DFT results

Formula, Symmetry, Case, Theory, Remark, Result, expt.
ZrTa5C6, P-3m1, "neutral C vacancy (site 2 of 3), 36-atom cell", DFT (PBE), -, average outward displacement of the defect's nearest neighbors 0.108 Å; greatest distance moved by any host atom 0.117 Å, -
NiSi, "Pmmn, no. 59", -, DFT (PBEsol), -, average DOS within approximately ±0.4 eV of the Fermi level 0.281 states/eV per atom, -
ordered Ga₀.₅Al₀.₅P₀.₅Sb₀.₅, "R3m, no. 160", -, DFT (PBE), -, average DOS within approximately ±0.4 eV of the Fermi level 0.050 states/eV per atom, -
(101̄0)-oriented D019 Mg₀.₇₅Cd₀.₂₅ surface, -, film 10.9 angstroms in thickness, DFT (PBE), -, WF 3.60 eV, -
TiGeO₄, "P2₁/c, no. 14", -, r2SCAN0, -, calculated E_g 4.27 eV, -
CaCN₂, "R3̄m, no. 166", -, HSE06@PBE, -, calculated lowest direct bandgap 5.521 eV, -
(0 1 0)-oriented LaSbO₄ surface, "Pbcn, no. 60", film 12.9 angstroms in thickness, MACE-MPA-0+D3(BJ) (machine-learned potential), -, surface energy 1.33 J/m², -
α-InCuSe₂, -, -, DFT (PBEsol), -, a 5.762 Å; unit-cell edge length c 11.60 Å, "a = 5.782, c = 11.619 Å (X-ray powder diffraction at room temperature)"
cubic diamond (C), -, "neutral interstitial C, supercell of 54 atoms", DFT (PBE), doubtful, net spin magnetization integrated over the cell 0.000 μB, -
wurtzite ZnS, P63mc, "As substituting for S, 1 in 18", DFT (PBE), -, a 3.847 Å; unit-cell edge length c 6.354 Å; mean distance between the dopant and its 4 nearest neighbours 2.416 Å; per-atom volume change ΔV/V_0 0.839 %, -
(0 0 1)-oriented α-PbO2-type SnO₂ surface, "Pbcn, no. 60", film 10.5 angstroms in thickness, DFT (PBE), -, EA 6.61 eV, SnO2 (P42/mnm): electron affinity 4.8 eV
ordered K₄Sb₂.₅P₀.₅, "Cm, no. 8", -, DFT (PBE), -, average Sb nearest-neighbor distance 2.767 Å; average P nearest-neighbor distance 2.498 Å, -
SnHfS₃Se, "P3m1, no. 156", -, rVV10, -, a 3.734 Å; unit-cell edge length c 11.98 Å, -
TiMgO₃, "C2/m, no. 12", "neutral O monovacancy (3-fold site), 30-site supercell, all Δμ = 0 relative to the elemental phases", BLYP, doubtful: it includes the strain energy of another functional's geometry, defect formation enthalpy ΔH_f 6.32 eV, -
PdHfSi, "Pnma, no. 62", -, AM05, doubtful: it includes the strain energy of another functional's geometry, heat of formation -1.03 eV atom⁻¹, -
(1 1 1)-oriented diamond cubic Si surface, "Fd3̄m, no. 227", "hydrogen-terminated film, 15.7 Å thick", SCAN, -, EA 3.78 eV, -